Simulation summary

With PBEsol, we obtain for Cd5HgS3Se3 [Cm, no. 8] a volume of 27 Å³/atom.
With PBEsol, we obtain for CsKHf2Te4 [Pm] a volume of 31 Å³/atom.
Calculations on Zn4O3S [I-42m, no. 121] with PET-OMat-S (machine-learned potential) yield a volume of 14 Å³/atom.
With PET-MAD-S 1.6 (machine-learned potential), we obtain for MgPo [F-43m] a volume of 37 Å³/atom.
With PBEsol, we obtain for alpha-Ti [P63/mmc] a volume of 17 Å³/atom. In experiments on Ti (P63/mmc), the volume is 17.64 Å³/atom (diffraction).
Calculations on SrRuIrO6 [P312] with PBEsol yield a volume of 14 Å³/atom.
With r²SCAN, we obtain for alpha-CaAlF5 [C2/c] a volume of 13 Å³/atom. Experimentally, CaAlF5 (C2/c) has a volume of 13.09 Å³/atom (diffraction).
Calculations on SrAu5Zn [I-4m2, no. 119] with r²SCAN yield a volume of 20 Å³/atom.
With PBEsol, we obtain for Co6Pd2FeNi [Amm2, no. 38] a volume of 11 Å³/atom.
With PET-OMat-S (machine-learned potential), we obtain for Pt2Ni8Ga [C2/m, no. 12] a volume of 12 Å³/atom.
Calculations on ScNiGa2 [Cmcm, no. 63] with r2SCAN+rVV10 yield a volume of 15 Å³/atom. In the lab, it shows a volume of 15.59 Å³/atom (diffraction).
With r²SCAN, we obtain for Sc2CuS [Cmcm, no. 63] a volume of 18 Å³/atom.
Calculations on PtCoO2 [R-3m, no. 166] with PET-OMAD-S (machine-learned potential) yield a volume of 10 Å³/atom.
Calculations on Rh4CoNi5 [C2/m, no. 12] with r²SCAN yield a volume of 12 Å³/atom.
Calculations on Bi2OS2 [Cmc21, no. 36] with r²SCAN yield a volume of 23 Å³/atom.
Calculations on Pd8SbSe2 [C2/m, no. 12] with PBEsol yield a volume of 16 Å³/atom.